Simulation summary

Calculations on Co$_{2}$Sn$_{3}$ (C2/c) with r²SCAN yield a total magnetic moment per atom of 0.00 μB per atom. Calculations on AsSe$_{2}$ (001) (C2) with r²SCAN+D4 yield a surface energy γ of 0.14 J/m^2. Calculations on Na$_{2}$MnO$_{3}$ (C2/m) with r²SCAN+rVV10 yield a largest local moment of 2.53 μ_B, a magnetization of 0.00 T and a FM stabilisation energy against the most favourable competing order of -24 meV per magnetic atom. Calculations on Ba7SrAs16S32 (P1) with HSEsol yield a calculated bandgap energy of 2.73 eV. Calculations on NiGaAlO$_{4}$ (Imma) with r²SCAN yield a calculated smallest direct gap of 2.23 eV. With r²SCAN, we obtain for CoAsS (Pmn21) a volume of 14.7 Å³ per atom. Experimentally, CoAsS (Pca21) has a volume of 14.49 Å³/atom (diffraction). With HSE, we obtain for Sc$_{6}$TeO$_{12}$ (R$\bar{3}$) a calculated bandgap energy of 5.41 eV. With RPBE, we obtain for TiW$_{3}$ (Fm$\bar{3}$m) (compare: mixture) a V$_{RPBE}$ of 16.23 Å³ per atom and a RPBE formation energy of -0.049 eV atom⁻¹. With r²SCAN, we obtain for ZrRhAs (110) (F$\bar{4}$3m) a surface energy γ of 1.81 J/m^2. Calculations on MnSc$_{2}$O$_{4}$ (Fd$\bar{3}$m) with r²SCAN yield a total magnetic moment per atom of 0.00 μB per atom. With r²SCAN, we obtain for CaB$_{2}$C$_{6}$ (Cccm) (NSP calculation) a ΔE$_{f}$ of -0.22 eV atom⁻¹. With r²SCAN, we obtain for Sc7MoB24O48 (P1) (remark: the magnetic order is undecided) a largest local moment of 1.72 μ_B, a magnetization of 0.04 T and a FM stabilisation energy against the most favourable competing order of 0.0 meV per magnetic atom. Calculations on SrGa$_{2}$Se$_{4}$ (Cccm) with r²SCAN+rVV10 yield a ρ$_{calc}$ of 4.85 g/cm^3, an energy above the convex hull of competing phases of 5 meV/atom and an E$_{coh}$ per atom of 3.92 eV atom⁻¹. Calculations on EuBr$_{3}$ (010) (Cmcm) with r²SCAN+rVV10 yield a surface energy γ of 0.13 J/m^2. With r²SCAN, we obtain for NbBe$_{8}$Sn$_{7}$As$_{16}$ (105) (I$\bar{4}$) a surface energy γ of 0.83 J/m^2. With r²SCAN+rVV10, we obtain for ZnInON (Pca2$_{1}$) a ΔE$_{f}$ of -0.87 eV atom⁻¹.